DFT results

Within TPSSh, zinc-blende SiGe in F-43m is found to have a calculated smallest direct gap of 2.730 eV. Within HISS, Cd$_{4}$HgS$_{4}$Se in #160 is found to have a calculated smallest direct gap of 1.383 eV. Within r2SCAN meta-GGA, AlGaTe$_{3}$ in #9 ((100) plane strained biaxially by +2%, remaining dimensions unchanged) is found to have a calculated smallest direct gap of 0.945 eV. CN$_{4}$Si$_{2}$ in #41 was studied in HSE06 hybrid DFT, where its calculated smallest direct gap equals 5.826 eV. Within GFN1-xTB (tight binding), S$_{5}$TeW$_{3}$ in #8 (remark: doubtful: it relaxed to a cell whose proportions differ from the given one's by over 8%) is found to have a calculated smallest direct gap of 1.617 eV. Within SG4, BHg$_{2}$LiSe$_{4}$ in #82 is found to have a calculated smallest direct gap of 0.781 eV. Within HSE06 hybrid DFT, wolframite-type scandium niobate ((001) biaxial strain, ε = +2%) is found to have a calculated smallest direct gap of 5.145 eV. As measured, ScNbO4 (P2/c) has an optical gap of 4.8 eV (from a fit with excitons, not a Tauc plot, at room temperature, by diffuse reflectance, on a powder). Within GW (G₀W₀@PBE), α-cadmium diphosphide ([010] axis strained uniaxially by -1.5%) is found to have a calculated smallest direct gap of 2.384 eV. When unstrained CdP2 (P43212) is measured, the band gap is 2.02 eV (single crystal, 293 K). Within DFT-LDA, MgO$_{4}$Sc$_{2}$ in #160 is found to have a calculated smallest direct gap of 3.965 eV. Within HSE06 hybrid DFT, ZnGaAlS2O2 in C2 (+2% biaxial strain in the (001) plane, other dimensions held) is found to have a calculated smallest direct gap of 2.752 eV, an energy relative to the unstrained cell of 7.493 meV/atom and a mean in-plane stress, positive in tension of 3.415 GPa. Within GGA-PBEsol, CsTlZrF6 in P312 is found to have a calculated smallest direct gap of 5.352 eV. Within HSE06 hybrid DFT, HNa$_{2}$PS$_{4}$ in #1 is found to have a calculated smallest direct gap of 3.571 eV. Within HSE06 hybrid DFT, TiGeSi2O8 in Immm (+1.6% biaxial strain in the (001) plane, other dimensions held) is found to have a calculated smallest direct gap of 3.458 eV. Within r²SCAN+D3(BJ), Hf$_{2}$S$_{2}$Se$_{4}$Sn in #156 ((0001) biaxial strain, ε = +3%) is found to have a calculated smallest direct gap of 1.577 eV. Within HSE06 hybrid DFT, potassium lutetium sulfide (KLuS$_{2}$) in #166 (at the lattice parameters of KInS$_{2}$) is found to have a calculated smallest direct gap of 4.131 eV. AlAsIn$_{3}$Sb$_{3}$ in #8 ([100] axis strained uniaxially by -0.5%) was studied in HSE06 hybrid DFT, where its calculated smallest direct gap equals 0.502 eV.